Formula  Space group  System  Method  Energy of formation [eV per atom]  experiment
V3MoO6  R3, no. 146  -  DFT-r2SCAN  -2.43  -
Sr2Bi2O5  P21/m  -  DFT-HSE06  -1.95  -
orthorhombic perovskite SrPbO3  -  spin polarization neglected  DFT-r2SCAN  -1.93  SrPbO3 (Pnma): formation enthalpy -949.4 kJ/mol (powder, 298.15 K, isoperibol solution calorimetry in 6M HCl)
Ti4NbC4  I4/m, no. 87  -  DFT-r2SCAN  -0.88  -
Ba24Mn7NbO40  I-4m2, no. 119  -  r2SCAN+U  -2.69  -
Nd2Hf2O7  Fd-3m, no. 227  -  DFT-r2SCAN  -3.80  -
InNb3O9  P2_1, no. 4  -  DFT-r2SCAN  -2.63  -
HfZr2N4  Pnma, no. 62  -  r2SCANh  -1.77  -
VSe5  Cmcm, no. 63  -  r2SCAN+D4  -0.42  -
K2SnSb2Se6  P-3, no. 147  -  r2SCAN+rVV10  -0.71  -
CsSrAsTe3  P2_1/c, no. 14  -  r2SCAN+rVV10  -1.03  -
K2Sb4S7  C2/c, no. 15  -  r2SCAN+rVV10  -0.67  -
ThGe  Pnma  -  DFT-r2SCAN  -0.81  -
MnTeO3  Pnma, no. 62  -  r2SCAN+U  -1.55  -
Cs12Pb11GaBr24Cl12  Cm, no. 8  -  HSEsol  -1.45  -
Hg8Cd7TaTe8S8  P1, no. 1  -  r2SCAN+rVV10  -0.32  -
Zr6Pd7Al16  Fm-3m, no. 225  -  r2SCAN+rVV10  -0.80  -
Heusler Pd2MnAl  Fm-3m  -  DFT-r2SCAN  -0.72  -
Zr4Zn2O  Fd-3m  -  DFT-r2SCAN  -1.06  -
Tl2TeO2F4  C2/m, no. 12  -  HSE06+D3  -1.65  -
CuFeO3  R-3  -  r2SCAN+U  -1.17  -
Ni2FeSe4  C2/m  -  DFT-r2SCAN  -0.34  -
Ag2Al2TeS3  C2, no. 5  -  r2SCAN+rVV10  -0.75  -
Bi4Ge5IrO18  Pm, no. 6  -  DFT-r2SCAN  -1.45  -